DFT results

cubic Ti3AuN in Pm-3m, (001) biaxial strain, ε = +2% / GGA-PBEsol / cell volume per atom: 14.0 Å3/atom
tetragonal ordered GeAs0.25P0.75 in I4mm, pressure: 9 GPa / LDA / cell volume per atom: 16.3 Å3/atom
Y6Zn4GaSn in C2/m / HSE / cell volume per atom: 23.6 Å3/atom
monoclinic AgGaS2 in Cc / r²SCAN / cell volume per atom: 21.5 Å3/atom [experiment: AgGaS2 (I-42d): volume 21.30 Å³/atom (diffraction)]
hexagonal NaO in P63/mmc, pressure: 1.5 GPa / GGA-PBEsol / cell volume per atom: 12.0 Å3/atom [experiment: NaO (P-62m) at ambient pressure: volume 12.48 Å³/atom (diffraction)]
ZrInZn2 in P4/mmm / LAK / cell volume per atom: 19.2 Å3/atom
NaMgBO3 in P-1 / GGA-PBEsol / cell volume per atom: 10.6 Å3/atom [experiment: NaMgBO3 (C2/c): volume 10.02 Å³/atom (295 K, diffraction)]
tetragonal ordered RbNaSe0.5Te0.5 in P4mm / GGA-PBEsol / cell volume per atom: 33.4 Å3/atom
rhombohedral ScTiP2 in R-3m / r²SCAN / cell volume per atom: 17.0 Å3/atom
rhombohedral ordered AlAs0.4P0.6 in R3m, (0001) biaxial strain, ε = +1.5% / SCAN+rVV10 / cell volume per atom: 21.7 Å3/atom
orthorhombic ordered RbI0.5Cl0.5 in Amm2 / PET-OMAD-S (machine-learned potential) / cell volume per atom: 41.4 Å3/atom
orthorhombic Ga3BP4 in Pmm2 / r²SCAN / cell volume per atom: 17.9 Å3/atom